Computed values

Within Boltzmann equation in PET-MAD, on a structure that the potential relaxed and DFT didn't, GeO₆Sr₂Ti (Fm-3m) (temperature: 300, grain: 20) is found to have a share of the lattice thermal conductivity that is tunnelling between modes at 300 K by the Boltzmann equation in a learned potential of 8.36 %, a share of the heat-carrying phonons' scattering that is by four-phonon collisions at 300 K by the Boltzmann equation in a learned potential of 12.0 %, a free path beyond which half of the heat is carried at 300 K by the Boltzmann equation in a learned potential of 8.7 nm, a lattice thermal conductivity along a at 300 K by the Boltzmann equation in a learned potential of 10.18 W/(m K), a lattice thermal conductivity along b at 300 K by the Boltzmann equation in a learned potential of 10.18 W/(m K) and a lattice thermal conductivity along c at 300 K by the Boltzmann equation in a learned potential of 10.18 W/(m K).

Within r2SCAN, AuCuGa₂Te₄ (Pc) (temperature: 300) is found to have a lattice thermal conductivity in its best direction at 300 K by the Boltzmann equation in r2SCAN of 1.30 W/(m K), a mean lattice thermal conductivity with one isotope of each element at 300 K by the Boltzmann equation in r2SCAN of 1.16 W/(m K), a share of the heat-carrying phonons' scattering that is by four-phonon collisions at 300 K by the Boltzmann equation in r2SCAN of 25.1 %, a free path beyond which half of the heat is carried at 300 K by the Boltzmann equation in r2SCAN of 57.5 nm, a lattice thermal conductivity along a at 300 K by the Boltzmann equation in r2SCAN of 1.30 W/(m K) and a lattice thermal conductivity along b at 300 K by the Boltzmann equation in r2SCAN of 1.01 W/(m K).

Within r2SCAN, Ta5ZnGe2 (I4/mcm) is found to have a computed band gap of 0.00 eV.

Gd₂Ni₂O₇ (Fd-3m) was studied in r2SCAN, where its formation energy equals -2.19 eV per atom.

AlB₂CoO₆ (P2₁/c) was studied in r2SCAN, where its density equals 4.30 g/cm³, its energy above competing phases equals 29 meV/atom and its cohesive energy equals 6.19 eV/atom.

Al₂Hf₃Nb₂Zr (Pmmm) was studied in r2SCAN, where its largest atomic moment equals 0.45 μB, its magnetisation equals 0.00 T, its size of the spin polarisation at Fermi level equals 0.00 % and its lead of parallel spins over the best other order equals -20 meV per magnetic atom.

Within r2SCANh, BaO₆PbTi₂ (P3m1) is found to have a computed band gap of 3.37 eV.

Within DD-r2SCANH with spin-orbit coupling, MgMoO₄ (C2/m) is found to have an excess of the least direct gap over the band gap by DD-r2SCANH of 0.00 eV.

Within r2SCAN+U, FeO₆Ra₂W (I4/mmm) is found to have a magnetic moment of 0.00 μB per atom.

CuCdMnPtO6 (Pmma) was studied in r2SCAN+rVV10, where its largest atomic moment equals 2.54 μB, its magnetisation equals 0.22 T and its lead of parallel spins over the best other order equals -47 meV per magnetic atom.

Within r2SCAN, Co2Si-type GeNi₂ is found to have a density of 9.10 g/cm³, an energy above competing phases of 3 meV/atom, a cohesive energy of 4.65 eV/atom and a states at Fermi level of 0.51 per eV per atom.

Within Slack's formula on r2SCAN's elastic constants, Cs6ZnTl6Ge6 (R-3) is found to have a lattice thermal conductivity at 300 K by Slack's formula of 0.1 W/(m K).

Within r2SCAN, AsY (F-43m) is found to have a computed band gap of 1.91 eV.

HgLiMg₄Si (P4/mmm) was studied in r2SCAN, where its magnetic moment equals 0.00 μB per atom.

As measured, PdTe (P63/mmc) has a volume of 21.17 Å³/atom (diffraction). PdTe (R3m) was studied in r2SCAN, where its volume equals 23.0 Å³ per atom.

Cu4Si (I4/m) was studied in r2SCAN, where its root-mean-square Fermi velocity equals 9.64 10⁵ m/s, its plasma frequency along a equals 7.47 eV, its plasma frequency along b equals 7.47 eV and its plasma frequency along c equals 7.23 eV.

AlGaO₆Te (Cmmm) was studied in r2SCAN, where its lattice thermal conductivity along a at 300 K by the Boltzmann equation in r2SCAN equals 25.32 W/(m K), its lattice thermal conductivity along b at 300 K by the Boltzmann equation in r2SCAN equals 23.19 W/(m K), its lattice thermal conductivity along c at 300 K by the Boltzmann equation in r2SCAN equals 26.98 W/(m K), its free path beyond which half of the heat is carried at 300 K by the Boltzmann equation in r2SCAN equals 81.7 nm, its mean lattice thermal conductivity with one isotope of each element at 300 K by the Boltzmann equation in r2SCAN equals 25.72 W/(m K) and its share of the heat-carrying phonons' scattering that is by four-phonon collisions at 300 K by the Boltzmann equation in r2SCAN equals 2.4 %.

Within Boltzmann equation in r2SCAN+U, AlB₂FeO₆ (R-3) (temperature: 300) is found to have a mean width of the phonons, as a share of their frequency, at 300 K by the Boltzmann equation in r2SCAN+U of 0.78 % and a share of the lattice thermal conductivity that is tunnelling between modes at 300 K by the Boltzmann equation in r2SCAN+U of 1.44 %.

Within r2SCAN, BiScTe₂ (R-3m) is found to have a density of 6.98 g/cm³, an energy above competing phases of 344 meV/atom, a cohesive energy of 3.33 eV/atom and a states at Fermi level of 0.65 per eV per atom.

The (017) face of As₂BaBe₈P₄ (Immm) was studied in r2SCAN+rVV10, where its surface energy equals 0.72 J/m².

CuAlAs4 (Pc) was studied in HSE06 (remark: without LO-TO splitting), where its highest zone-center phonon equals 368 cm⁻¹.

Within r2SCAN, Ir₂Sb₂TaY (I-42d) is found to have a bulk modulus of 151 GPa.

Within r2SCAN, BLiO₂ (I-42d) (temperature: 300, grain: 20) is found to have a lattice thermal conductivity in its best direction at 300 K by the Boltzmann equation in r2SCAN of 37.89 W/(m K), a mean lattice thermal conductivity with one isotope of each element at 300 K by the Boltzmann equation in r2SCAN of 36.49 W/(m K), a share of the heat-carrying phonons' scattering that is by four-phonon collisions at 300 K by the Boltzmann equation in r2SCAN of 3.8 %, a free path beyond which half of the heat is carried at 300 K by the Boltzmann equation in r2SCAN of 72.5 nm, a lattice thermal conductivity along a at 300 K by the Boltzmann equation in r2SCAN of 34.00 W/(m K) and a lattice thermal conductivity along b at 300 K by the Boltzmann equation in r2SCAN of 34.00 W/(m K).

Within isotropic Eliashberg theory in r2SCAN, Tc7C (R-3) (spin-orbit: if heavy) is found to have a superconducting temperature by isotropic Eliashberg theory of 21.7 K.

Within HSE06+D3, AgMg2AlS4 (Pmn21) is found to have a computed least direct gap of 4.05 eV, a density of 3.04 g/cm³ and an energy above competing phases of 50 meV/atom.

B₄Ba₂IrOs₃ (P-4m2) was studied in Meep, on r2SCAN, where its wire-grid extinction ratio at 248 nm equals 44.6 dB and its wire-grid transmittance at 248 nm equals 42 %.

Within HSE06, HgMg₃Te₄ (P-4m2) is found to have a computed band gap of 2.08 eV.

Within PBEsol, NiBe2 (Fd-3m) is found to have a volume of 8.2 Å³ per atom.

Within r2SCAN+rVV10, HgI₂O₆ (P2₁) is found to have a bulk modulus of 47 GPa.

Within r2SCAN+U, CsCuF3 (I4/mcm) is found to have a volume of 16.2 Å³ per atom.

Na3W2O7 (Cmc21) was studied in PBEsol, where its bulk modulus equals 104 GPa.

Within r2SCAN+rVV10, the (010) face of GePb₂SnTe₄ (Cm) is found to have a surface energy of 0.45 J/m².